Calculated properties

Within PBEsol+DMFT, Heusler TaCo2Al is found to have a maximum dynamically screened moment of a d shell in the paramagnetic state of 0.493 Bohr magnetons and a max. d-shell μ_inst of 1.456 Bohr magnetons.
Within HISS, D022 TaPd3 is found to have a density of states within about 0.4 eV of the Fermi energy of 0.257 states/eV per atom.
Within optB88-vdW, a (010) slab of Ti2VSi2Ge (space group Cmmm) (8.6 Å thick film) is found to have a density of states within about 0.2 eV of the Fermi energy of 0.705 states/eV per atom.
The (100) surface of LaInO (space group P4/nmm) (4.0 Å film) was studied in HISS+SOC, where its calculated bandgap equals 0.00 eV.
A (010) slab of Cd5ZnO6 (space group C2/m) (4.9 Å thick film) was studied in PBEsol, where its calculated bandgap equals 0.00 eV. In experiments on Cd5ZnO6 (alloy, Fm-3m), the band gap is 1.09 eV (film, ARPES).
alpha-copper(I) tetrabromoaluminate (space group P-42c) was studied in HSE12, where its calculated bandgap equals 4.42 eV. In the lab, it shows an optical gap of 4.39 eV (powder, diffuse reflectance onset).
Within PBEsol+DMFT, Mn2FeGaC (space group P4/mmm) is found to have a maximum dynamically screened moment of a d shell in the paramagnetic state of 2.375 Bohr magnetons and a max. d-shell μ_inst of 2.891 Bohr magnetons.
Within r2SCAN, Na2MgCoF6 (space group R3) is found to have a calculated bandgap of 1.94 eV.
Within LDA, a substitutional Mo impurity at the Hf site in HfTe (space group P4/nmm) (site fraction 1/16) (remark: doubtful: it includes the strain energy of another functional's geometry) is found to have an energy of substitution of 2.08 eV.
TiNb2Ru6Al3 (space group C2/m) was studied in r²SCAN+rVV10+SOC, where its density of states within about 0.4 eV of the Fermi energy equals 0.466 states/eV per atom.
Within LDA, a (101) slab of YCuBi2 (space group P4/nmm) (8.1 Å thick film) (remark: doubtful: it includes the strain energy of another functional's geometry) is found to have a specific surface energy of 0.77 J m-2.
Within r2SCAN, La2Pt3HgSn4 (space group P-4m2) is found to have a density of states within about 0.4 eV of the Fermi energy of 0.372 states/eV per atom.
Within r2SCAN, a neutral Sb monovacancy (site 1 of 5) in In2Ga8P5Sb5 (space group Cm) (40-atom supercell) is found to have a mean radial shift ⟨Δr⟩ of the defect's first neighbours (negative if inward) of -0.296 Å and a maximum host-atom displacement of 0.769 Å.
Sc4TaN5 (space group Immm) was studied in vdW-DF2, where its heat of formation equals -1.85 eV/atom.
A (10-11) film of IrRh2In4 (thickness ≈ 8 Å, indices referred to the ordered cell, Pb substituted for the outermost In) was studied in PBEsol, where its density of states within about 0.2 eV of the Fermi energy equals 0.613 states/eV per atom.
A (11-20) slab of BaBePH (space group P3m1) (13.9 Å thick film) was studied in HISS, where its calculated bandgap equals 2.37 eV.
Within BEEF-vdW, MnCu2Ni (space group P4/mmm) is found to have a density of states within about 0.4 eV of the Fermi energy of 0.489 states/eV per atom, a spin polarisation in the vicinity of the Fermi level of -41.41 % and a maximum atom-resolved spin moment of 3.751 Bohr magnetons.
Within HSE06, a neutral Ge interstitial in CaPt4Ge2 (space group P42/mnm) (28-atom cell) is found to have a density of states within about 0.4 eV of the Fermi energy of 0.301 states/eV per atom.
The (010) surface of Ba2GaSnAs (space group P21/m) (4.6 Å film) was studied in HSE12, where its calculated bandgap equals 1.59 eV.
KHg4Bi3 (space group P4/mmm) was studied in WC, where its volume equals 30.6 Å^3/atom.
Cs2UI4Br2 (space group I4/mmm) was studied in HSE06 (remark: doubtful: it includes the strain energy of another functional's geometry), where its heat of formation equals -1.72 eV/atom.
A (11-20) slab of Fe4Ni3 (space group R3m) (4.9 Å thick film) was studied in r2SCAN, where its specific surface energy equals 2.34 J m-2.
A neutral native Hf interstitial in Hf4GeC2S (space group P-6m2) (32-atom supercell) was studied in r2SCAN, where its density of states within about 0.4 eV of the Fermi energy equals 0.334 states/eV per atom.
Within vdW-DF2, a (001) slab of chromium tetraphosphide (space group C2/c) (10.6 Å thick film) (remark: doubtful: it includes the strain energy of another functional's geometry) is found to have a specific surface energy of 0.43 J m-2.
V3CrPt4 (space group I4/mmm) was studied in LDA, where its heat of formation equals -0.49 eV/atom.
Within HSE06, the (010) surface of Th2Al2C3 (space group Pnnm) (11.5 Å film) is found to have an electron work function of 2.95 eV.
A sheet of GeI2 (space group P-3m1) (4 layers) was studied in LDA, where its calculated bandgap equals 1.82 eV.
Within TM, a neutral Mn monovacancy in Hf3MnIr2 (space group P4/mmm) (24-atom supercell) is found to have a density of states within about 0.4 eV of the Fermi energy of 0.517 states/eV per atom.
A (11-20) slab of W2MoSiC4 (space group P3m1) (4.7 Å thick film) was studied in r²SCAN+SOC, where its specific surface energy equals 1.94 J m-2.
B substituting for In in zinc-blende InAs (space group F-43m) (12.5% B) was studied in PBEsol, where its calculated electronic gap between occupied and empty levels equals 0.000 eV.
Within r2SCAN, a (100) slab of vanadium digermanide (space group I4/mmm) (9.7 Å thick film) is found to have an electron work function of 4.80 eV.
Ga3Al2AsP3Sb (space group C2) was studied in PBEsol, where its calculated bandgap equals 0.74 eV.